Simulation summary

When a neutral vacancy on the As sublattice (site 5 of 7) in Ga$_{3}$B$_{4}$As$_{7}$ (space group No. 8) (relative to the pure elements, supercell of 42 atoms) is calculated with SevenNet-l3i5 (machine-learned potential), the formation enthalpy is 0.40 eV. When a (11$\bar{2}$0) slab of NiHI (space group No. 194) (thickness t = 11.1 Å) is calculated with vdW-DF, the theoretical band gap is 0.00 eV. We ran PET-OMAD-S+D3(BJ) (machine-learned potential) on Rh2S3 (space group R-3c) and found that its V/N is 15.4 Å³/atom. As measured, Rh2S3 (Pbcn) has a volume of 15.54 Å³/atom (diffraction). We ran DFT (LDA) on a neutral Mo antisite on the Nb site (site 2 of 2) in PtIrMo$_{4}$Nb$_{2}$ (space group No. 6) (relative to the pure elements, supercell of 32 atoms) and found that its formation enthalpy is 0.44 eV. We ran PBEsol+D3(BJ) on a (010) slab of Ag$_{4}$SeTe (space group No. 7) (thickness t = 4.3 Å) and found that its electron affinity χ is 3.72 eV. When a (001) slab of rock-salt TiN (space group No. 225) (thickness t = 6.4 Å) is calculated with DFT-PBE, the mean nearest-neighbour distance is 2.060 angstrom, the slab thickness d between the centres of the outermost atoms is 4.376 angstrom and the minimum atomic pair distance r$_{min}$ is 1.990 angstrom. When a (100) slab of Ga$_{3}$In$_{2}$As$_{5}$ (space group No. 5) (thickness t = 18.5 Å) is calculated with HSE06@PBE, the theoretical band gap is 1.40 eV. Experimentally, Ga0.6In0.4As (alloy, F-43m) has a band gap of 0.9 eV (polycrystal, direct, n-type, extrapolated to 0 K, optical absorption). When a (010) slab of Nb$_{2}$AsP (space group No. 44) (thickness t = 3.4 Å) is calculated with DFT (LDA), the electron affinity χ is 5.06 eV. When a neutral Al antisite on the Sc site (site 1 of 2) in AlSc$_{4}$N$_{5}$ (space group No. 166) (relative to the pure elements, supercell of 40 atoms) is calculated with SevenNet-l3i5 (machine-learned potential), the formation enthalpy is 2.13 eV. When Nb$_{3}$TaC$_{4}$ (space group No. 166) is calculated with PET-OMat-S (machine-learned potential), the heat of formation is -0.55 eV/atom. We ran optB88-vdW on the (110) surface of diamond cubic Si (space group Fd-3m) (3.8 Å film, hydrogen-capped) and found that its valence band maximum below the vacuum level is 5.35 eV. We ran DFT (r2SCAN) on a (100) slab of Al$_{4}$GaSb$_{5}$ (space group No. 44) (thickness t = 8.7 Å) and found that its valence band maximum below the vacuum level is 5.04 eV. We ran DFT (r2SCAN) on a (11$\bar{2}$0) slab of NiCoAs$_{2}$ (space group No. 164) (thickness t = 7.2 Å) and found that its average DOS within approximately ±0.2 eV of the Fermi level is 0.557 states/eV per atom. We ran r2SCAN+D3(BJ) on a 2D slab of YSbI$_{6}$ (space group No. 146) (2 layers thick) and found that its valence band maximum below the vacuum level is 6.42 eV. When PbBr$_{2}$ (space group No. 156) is calculated with r2SCAN+rVV10, the lattice parameter a is 4.409 angstrom and the c-axis lattice parameter is 18.78 angstrom. When GeCr$_{2}$SiSe$_{6}$ (space group No. 146) is calculated with rVV10, the highest spin magnetic moment among all atomic sites is 2.841 Bohr magnetons. We ran DFT (r2SCAN) on Si at the Al position in Al$_{2}$Os (space group No. 139) (-1.6% (001) epitaxial strain, dopant fraction 1/32) and found that its theoretical width of the largest electronic gap close to E$_{F}$ is 0.505 eV and its theoretical highest occupied to lowest unoccupied eigenvalue gap is 0.000 eV. We ran PET-OMat-S (machine-learned potential) on Ga$_{2}$In$_{2}$As$_{3}$P (space group No. 6) and found that its V/N is 25.8 Å³/atom. We ran DFT-PBE on a (11$\bar{2}$0) slab of SiSn (space group No. 166) (d$_{slab}$ = 4.2 Å, hydrogen termination) and found that its electron affinity χ is 3.32 eV. When the (001) surface of rock-salt SnTe (space group Fm-3m) (15.7 Å film) is calculated with WC, the electron affinity χ is 3.94 eV. Measurements on SnTe (cubic, Fm-3m) find an electron affinity of 4.5 eV (298 K). When a 2D slab of Pt$_{3}$TeS$_{2}$Se$_{3}$ is calculated with hybrid DFT (HSE06), the valence band maximum below the vacuum level is 6.14 eV. We ran hybrid DFT (HSE06) on a (010) slab of SnGeSi$_{4}$ (space group No. 8) (d$_{slab}$ = 6.0 Å, hydrogen termination) and found that its theoretical band gap is 2.20 eV. When a neutral vacancy on the O sublattice in α-SnO (32-atom simulation cell, -0.75% equibiaxial strain parallel to (001)) is calculated with DFT (LDA), the average DOS within approximately ±0.4 eV of the Fermi level is 0.059 states/eV per atom. We ran DFT-PBEsol on Mn$_{3}$Ge (space group No. 221) and found that its average DOS within approximately ±0.4 eV of the Fermi level is 1.089 states/eV per atom, its spin polarization around the Fermi energy is 47.56 % and its highest spin magnetic moment among all atomic sites is 1.678 Bohr magnetons. When Mn3Ge (D0_19, P63/mmc) is measured, the ordered moment is 2.4 μB (for Mn, 77 K, composition Mn3.4Ge). We ran PET-MAD-S 1.6+D3(BJ) (machine-learned potential) on Al$_{2}$AsSb (space group No. 8) and found that its shear modulus (VRH average) is 32.06 GPa and its Young's modulus E in the Hill approximation is 81.53 GPa. We ran DFT (r2SCAN) on TaCr$_{3}$CN$_{3}$ (space group No. 156) and found that its average DOS within approximately ±0.4 eV of the Fermi level is 0.475 states/eV per atom. We ran DFT-PBEsol on TiGeSi (space group No. 43) and found that its heat of formation is -0.58 eV/atom. When the (010) surface of AlGa5P6 (space group Cm) (11.7 Å film) is calculated with DFT-PBE, the electron affinity χ is 4.23 eV. When YAl4GaN6 (space group C2) is calculated with DFT-PBE, the mean separation ⟨d⟩ between aluminum and its 6 closest neighbors is 2.103 angstrom. When a (010) slab of ZnCd$_{3}$Te$_{4}$ (space group No. 8) (thickness t = 9.0 Å) is calculated with DFT (r2SCAN), the electron affinity χ is 3.37 eV. When a (11$\bar{2}$0) slab of WC-type CrC (thickness t = 5.3 Å) is calculated with PW91 (remark: doubtful: it includes the strain energy of another functional's geometry), the surface energy per unit area is 3.47 J/m^2. When a neutral vacancy on the B sublattice (site 2 of 2) in LiB$_{4}$Ge (space group No. 47) (relative to the pure elements, supercell of 24 atoms) is calculated with AM05 (remark: doubtful: it includes the strain energy of another functional's geometry), the formation enthalpy is 0.97 eV.